compound; space group; case; theory; result; experimental value
hexagonal BaO (baria); P63/mmc; -; PBE; "ρ 5.89 g/cc; energy above the lowest-energy combination of other phases 64 meV/atom; cohesive energy per atom 4.96 eV atom⁻¹"; "BaO (Fm-3m): cohesive energy 233.3 kcal/mol, or 5.058 eV per atom (experimental atomization energy per formula unit); BaO (rock salt, Fm-3m): density 6.001 g/cm³ (296 K, X-ray density)"
monoclinic KMn2O4B; C2; -; r²SCAN+U; "maximum magnetic moment on an individual atom 3.89 μB; magnetization 0.00 T; energy change from FM to the most stable non-FM ordering -61 meV per magnetic atom"; -
orthorhombic U3BaRb4O12; Fmm2; no spin; r²SCAN+rVV10; incompressibility 68 GPa; -
monoclinic MnNaF4; P21/c; -; r2SCAN; atomic volume 12.9 Å³/atom; volume 12.78 Å³/atom (diffraction)
O3-NaCrO2; R-3m; -; HSE06; "calculated lowest direct bandgap 4.94 eV; ρ 4.38 g/cc"; -
orthorhombic MoVCsO6; Imma; -; r2SCAN; enthalpy of formation -2.30 eV atom⁻¹; -
KVCl3; P63/mmc; -; r2SCAN; atomic volume 24.8 Å³/atom; -
ThRhGe3; I4mm; -; r2SCAN; "ρ 9.46 g/cc; energy above the lowest-energy combination of other phases 26 meV/atom; cohesive energy per atom 5.29 eV atom⁻¹; N(EF) 0.29 per eV per atom"; -
orthorhombic HgRb2Se2; Ibam; -; PBE; "ρ 4.72 g/cc; cohesive energy per atom 2.24 eV atom⁻¹"; -
monoclinic BeLiB3N4; Cm; -; r²SCANh; total magnetic moment per atom 0.00 Bohr magnetons per atom; -
orthorhombic TiScLiO4; Imma; -; r²SCAN+U; enthalpy of formation -3.31 eV atom⁻¹; -
MgCo7; Im-3m; -; r2SCAN; atomic volume 11.5 Å³/atom; -
monoclinic CuFrCl3; C2/c; -; r²SCAN+rVV10; "ρ 4.79 g/cc; energy above the lowest-energy combination of other phases -27 meV/atom"; -
orthorhombic Rh2DySi; Cmcm; -; PBE; atomic volume 17.8 Å³/atom; -
monoclinic Cs3SeS2; P2/m; -; r²SCAN+rVV10; enthalpy of formation -1.16 eV atom⁻¹; -
hexagonal ReMo2W2C5; P-6m2; -; PBE; "rigidity modulus 270 GPa; E 655 GPa"; -